| Formula | Space group | System | Functional | Remark | Result | measured |
|---|---|---|---|---|---|---|
| Ti2ZrC | P63/mmc | keeping the Ti2AlC lattice | HSE06 | - | DOS within ~0.2 eV of E_F 0.445 states/eV per atom | - |
| Ba3SiS | Imma | - | LDA | doubtful: the gap is so narrow that the bands may be inverted | conduction-band effective mass 0.49 m0 | - |
| AgCoCu2Al6 | P3m1 | - | LDA | doubtful: it includes the strain energy of another functional's geometry | enthalpy of formation -0.27 eV atom⁻¹ | - |
| CsCN5O2 | Cc | keeping the RbCN5O2 lattice | TASK | - | calculated band gap 3.41 eV | - |
| NaAlSe2 | I-42d | +0.8% uniaxial strain along [110] | PET-OMat-S+D3(BJ) (machine-learned potential) | - | average volume per atom 25.2 Å3/atom | unstrained NaAlSe2 (C2/c): volume = 24.88 Å³/atom (diffraction) |
| MoPt4Ni3 | I4/mmm | at 4.5 GPa | r2SCAN | - | relative change in volume ΔV/V_0 -1.663 % | - |
| NbTiN | P4/nmm | - | PBEsol+DMFT | - | maximum long-time d-shell magnetic moment in the paramagnetic phase 0.094 μB; largest instantaneous d-shell moment m_inst 1.638 μB; quasiparticle mass renormalisation 1.156 | - |
| AlGeS3 | P-31m | - | rev-vdW-DF2 | - | enthalpy of formation -0.77 eV atom⁻¹ | - |
| Ta2IrAl5 | C2/m | - | PET-OMat-S (machine-learned potential) | without LO-TO splitting | top zone-centre optical mode 364 cm-1 | - |
| Ga6AlAs6Sb | R3m | ε_biax = -3% in the (11-20) plane | BEEF-vdW | doubtful: the gap is so narrow that the bands may be crossed or inverted | calculated min. direct gap 0.082 eV | - |
| RhPt2AlGa | Cmmm | ε_biax = +1.2% in the (100) plane | PBEsol | - | DOS within ~0.2 eV of E_F 0.265 states/eV per atom; total energy per atom referenced to zero strain 3.730 meV/atom; average in-plane normal stress (+ tensile, − compressive) 3.471 GPa | - |
| Ta8V | I4/mmm | - | SevenNet-l3i5 (machine-learned potential) | - | average volume per atom 17.9 Å3/atom | - |